Simulation summary

Crystal  Symmetry  System  Theory  Remark  Volume [Å³ per atom]  expt.
Na2O  Fm-3m, No. 225  uniaxially strained by -1% along [001]  PET-OMAD-S (machine-learned potential)  -  14.1  unstrained Na2O (Fm-3m): volume = 14.25 Å³/atom (diffraction)
D022 TiAl3  I4/mmm  -  EAM (force field)  doubtful: it relaxed to a cell whose proportions differ from the given one's by over 8%  17.1  -
yellow TlI  -  -  revPBE  -  44.4  volume = 38.86 Å³/atom (diffraction)
Ru3Rh  Pm-3m  -  optB86b-vdW  -  13.6  -
rock-salt CaO  Fm-3m  at 12 GPa  LDA  -  12.1  CaO (Fm-3m) at ambient pressure: volume = 13.97 Å³/atom (293 K, diffraction)
B2 RuSi  -  -  PET-OMAD-S (machine-learned potential)  -  12.3  -
ordered Nb0.25Ta0.75  P4/mmm, No. 123  -  PBEsol  -  17.6  -
ordered Sc0.5Ga0.5N  R-3m, No. 166  (0001) plane strained biaxially by +1%  PBEsol  -  10.4  -
ordered ZnS0.5Te0.5  R3m, No. 160  (0001) plane strained biaxially by +1.5%  PBE  -  25.0  -
Cu  Fm-3m  -  PBE  -  12.0  volume = 11.81 Å³/atom (diffraction)
CsLaS2  R-3m, No. 166  -  PET-OMAD-S (machine-learned potential)  -  31.4  -
TiW7  Im-3m, No. 229  -  EAM (force field)  -  16.0  -
AlB2-type YB2  P6/mmm, No. 191  -  rev-vdW-DF2  -  12.1  volume = 12.12 Å³/atom (diffraction)
B3As2Sb  P3m1, No. 156  -  PBEsol  -  15.0  -
zinc-blende GaAs  F-43m, No. 216  -  PBEsol  -  22.7  volume = 22.59 Å³/atom (diffraction)
body-centered cubic K  -  -  PBEsol  doubtful  70.8  volume = 75.62 Å³/atom (diffraction)
C15 RbBi2  -  -  LDA  -  34.3  -
CsO  Immm, No. 71  -  PET-MAD-S 1.6 (machine-learned potential)  -  26.2  volume = 26.11 Å³/atom (diffraction)
CaPt5  P6/mmm, No. 191  -  PET-OMAD-S (machine-learned potential)  -  17.8  -
CsBr2F  P4/mmm, No. 123  -  WC  -  33.1  -
3R-CaSi2  R-3m, No. 166  at p = 1 GPa  PBE  -  22.3  CaSi2 (P-3m1) at ambient pressure: volume = 22.25 Å³/atom (diffraction)
fergusonite YNbO4  C2/c, No. 15  -  PET-OMAD-S (machine-learned potential)  -  12.1  volume = 12.36 Å³/atom (diffraction)
zinc-blende CdTe  F-43m  -  PBE  -  36.1  volume = 34.01 Å³/atom (diffraction)
LiRhAl2  Fm-3m, No. 225  -  PBEsol  -  13.4  volume = 13.35 Å³/atom (diffraction)